First-principles data

When PdTe5 [Cmmm] (at 1.5 GPa) is calculated with r²SCAN (remark: doubtful), the electronic DOS in a window of about ±0.2 eV centered on the Fermi energy is 0.342 states/eV per atom.

We ran CHGNet 0.3.0+D3(BJ) (machine-learned potential) on Rb4HClBr2 [P2/m] (-2% uniaxial strain along [001]) and found that its cell volume per atom is 36.6 A^3/atom.

When rhombohedral Ca3W2O9 [R-3m] is calculated with GGA-PBEsol, the Voigt–Reuss–Hill shear modulus is 35.11 GPa, the Young's modulus (Voigt–Reuss–Hill average) is 96.34 GPa, the elastic stiffness constant C11 is 242.2 GPa, the elastic stiffness constant C12 is 81.38 GPa and the elastic stiffness constant C13 is 71.70 GPa.

When SrLaIr [Cmcm] (on the lattice of SrLaCo) is calculated with r²SCAN, the minimum optical phonon frequency ω_min at the Γ point (imaginary modes negative) is 29.37 cm⁻¹.

When tetragonal AgCuGa4 [P4/mmm] is calculated with HSE, the cell volume per atom is 18.0 A^3/atom.

When trigonal Sn2SiC [P3m1] (uniaxial strain ∥ [0001]: -1%) is calculated with HSE, the electronic DOS in a window of about ±0.2 eV centered on the Fermi energy is 0.077 states/eV per atom, the ΔE vs. the undeformed cell is 1.292 meV/atom and the applied uniaxial stress (σ > 0 for tension) is -1.939 GPa.

When cubic antiperovskite Sr3GeO [Pm-3m] is calculated with r²SCAN, the D_calc is 4.547 g cm⁻³, the average distance from each atom to its closest neighbor is 2.731 Å, the lattice parameter along the a axis is 5.044 Å and the mean distance d_avg of the 12 nearest atoms from the Ge site is 3.567 Å.

When monoclinic Rb2OsO2F4 [C2/m] (+2.25% shear, axes [010] and [100]) is calculated with HSE, the calculated electronic band gap is 3.17 eV.

We ran HSE on tetragonal MgAu5As [P4/mmm] and found that its minimum optical phonon frequency ω_min at the Γ point (imaginary modes negative) is 50.20 cm⁻¹.

We ran PET-OMAD-S (machine-learned potential) on trigonal Mg3Zn3S5Se [P3m1] and found that its cell volume per atom is 21.4 A^3/atom.

We ran r²SCAN+SOC on SrAg [R-3m] and found that its cell volume per atom is 36.7 A^3/atom. When SrAg (Pnma) is measured, the volume is 31.59 Å³/atom (diffraction).

When trigonal HfTaNbC3 [P3m1] ((11-20) biaxial strain, ε = +2.4%) is calculated with EV93, the calculated electronic band gap is 0.00 eV.

When BaIn2Ga2 [I4/mmm] (at 4 GPa) is calculated with AM05, the calculated electronic band gap is 0.00 eV.

We ran HSE on Cu3NbS2Te2 [Cmm2] (remark: doubtful: it includes the strain energy of another functional's geometry) and found that its enthalpy of formation is -0.58 eV/atom.

We ran r²SCAN on orthorhombic Nb6Cu3Ag [Amm2] ((010) biaxial strain, ε = -0.75%) and found that its cell volume per atom is 16.0 A^3/atom.

When NbW4MoC6 [P-6m2] is calculated with AM05, the cell volume per atom is 10.4 A^3/atom.

We ran GGA-PBEsol on AgS2 [Cc] and found that its cell volume per atom is 20.6 A^3/atom.

When tetragonal CaCu2O4 [I41/a] is calculated with r²SCAN+D3(BJ), the cell volume per atom is 10.8 A^3/atom.

We ran r²SCAN+D3(BJ) on tetragonal KGaSiS4 [I-4] and found that its enthalpy of formation is -1.09 eV/atom.

When tetragonal Ti2NbB2 [P4/mbm] is calculated with HSE, the electronic DOS in a window of about ±0.2 eV centered on the Fermi energy is 0.581 states/eV per atom.

When HfNbCGa [P63mc] (on the lattice of HfNbCSn) is calculated with r²SCAN, the electronic DOS in a window of about ±0.2 eV centered on the Fermi energy is 0.301 states/eV per atom.

When orthorhombic ordered In0.75Al0.25P0.25As0.75 [Pmm2] (under an applied pressure of 1 GPa) is calculated with GGA-PBEsol, the cell volume per atom is 25.6 A^3/atom.

We ran GGA-PBEsol on orthorhombic MgScMoO4 [Imma] and found that its electronic DOS in a window of about ±0.4 eV centered on the Fermi energy is 0.373 states/eV per atom, its Voigt–Reuss–Hill shear modulus is 59.29 GPa, its Young's modulus (Voigt–Reuss–Hill average) is 160.3 GPa, its VRH Poisson's ratio is 0.352, its vL (polycrystal) is 7.334 km s⁻¹ and its transverse wave speed cT in a polycrystalline solid is 3.505 km s⁻¹.

We ran r²SCAN on monoclinic Mg5Gd [P2/m] (remark: doubtful: it relaxed to a cell whose proportions differ from the given one's by over 8%) and found that its magnetic moment per atom is 1.34 Bohr magnetons per atom.